Simulation summary

Crystal  Symmetry  Case  Method  Remark  Result  experiment
Y3Au2Al  P4/mmm  V_Al (q = 0) center, cell size N_atoms = 24  DFT-PBEsol  -  density of states within about 0.4 eV of the Fermi energy 0.740 states/eV per atom  -
SrCaSi (110)  F-43m  7.8 Å thick  MACE-MPA-0 (machine-learned potential)  -  specific surface energy 0.62 J/m^2  -
TaNbNi2Al4  Cm  -  PET-OMat-S (machine-learned potential)  -  volume per atom 14.8 Å³/atom  -
MgSc4PdCu2  R-3m  -  optPBE-vdW  doubtful: it includes the strain energy of another functional's geometry  formation energy -0.37 eV per atom  -
fcc Ni  -  -  DFT-PBEsol  -  volume per atom 10.4 Å³/atom  volume 10.94 Å³/atom (293 K, diffraction)
Rb2ReBr6  Fm-3m  -  DFT-r2SCAN  not the ground state  largest on-site spin moment 2.203 μ_B  -
NiSn2  Fm-3m  Sn_i (q = 0) center, cell size N_atoms = 24  rev-vdW-DF2  doubtful  density of states within about 0.4 eV of the Fermi energy 0.492 states/eV per atom  -
BaAgI3  C2/m  -  DFT-HSE06  -  calculated direct gap Eg,dir 3.722 eV; reciprocal of the direction-averaged inverse hole effective mass 0.656 m0  -
CuPd5Au6In4  Fmmm  -  PET-OMAD-S (machine-learned potential)  -  modulus of rigidity (Hill average) 38.25 GPa; VRH Young's modulus 105.7 GPa; frequency of the highest optical mode at Γ in the computed cell 185.2 cm⁻¹; ΔE_mix vs. Pmmm Pd3Au3In2 and Pmmm Cu3Au3In2 1.485 meV per atom; Poisson's ratio from the Hill-averaged bulk and shear moduli 0.381; polycrystalline longitudinal sound velocity 3.757 km/s  -
Ti5MnRh4  P4/mmm  (101) surface, 5.8 Å film  HSE03  doubtful: it includes the strain energy of another functional's geometry  specific surface energy 2.64 J/m^2  -
Mg2Cd3SSe4 (11-20)  R3m  4.2 Å thick  DFT-HSE06  -  specific surface energy 0.31 J/m^2  -
LuIr3B2  P6/mmm  V_B (q = 0) center, 36-atom supercell, referenced to the pure elements  DFT-HSE06  doubtful: it includes the strain energy of another functional's geometry  energy of formation 0.73 eV  -
Ge4Si  I41/amd  (001) surface, 14.0 Å film, hydrogen-capped  DFT-PBEsol  -  IP 4.54 eV  -
Ba2SrMgO  P4/mmm  -  DFT (LDA)  -  density of states within about 0.4 eV of the Fermi energy 0.749 states/eV per atom  -
HfNAt  -  isolated sheet  DFT-HSE06  -  calculated largest energy gap near the Fermi level 2.051 eV; calculated E_LUMO − E_HOMO 2.051 eV  -
Sc3ZrN4  Cmmm  V_Sc (q = 0) center (site 2 of 2), cell size N_atoms = 32  DFT-PBEsol  -  density of states within about 0.4 eV of the Fermi energy 0.084 states/eV per atom  -